## RuC4O4 in Ibam, (010) surface
r²SCAN+rVV10 results
surface energy σ: 0.08 J m-2

## OsWTa₂ in #225
Eliashberg theory (on r²SCAN's linear response, with PBEsol's spin-orbit correction) results
γ (r2SCAN, with SOC correction if any): 2.75 mJ/(mol K²)
Tc (anisotropic Eliashberg, r2SCAN, any SOC correction included): 0.0 K
electron-phonon coupling constant: 0.145
isotropic Eliashberg Tc (r2SCAN, SOC-corrected where applicable): 0.0 K
r2SCAN λ⟨ω²⟩ with spin-orbit correction where applied: 59 meV²
logarithmic average phonon frequency ω_log: 18.3 meV

## CoLi₂SiO₄ in #33
r²SCAN+U results
calculated minimum direct energy gap: 4.06 eV

## Ru₃TiC in #221
DFT (r2SCAN) results
atomic volume: 12.8 Å^3/atom

## AlMnF₅ in #63
hybrid DFT (HSE06) results
atomic volume: 12.2 Å^3/atom
experimental value: volume 12.03 Å³/atom (diffraction)

## arsenopyrite-type RuSbS
DFT (r2SCAN) results
optical dielectric constant calculated with r2SCAN: 18.11

## Ag₁₀Si₄O₁₃ in #2
r²SCAN+D4 results
modulus of elasticity in shear: 16 GPa
Young modulus: 45 GPa

## Cu₃Ti₂(100) surface in #129
r²SCAN+rVV10 results
WF: 3.96 eV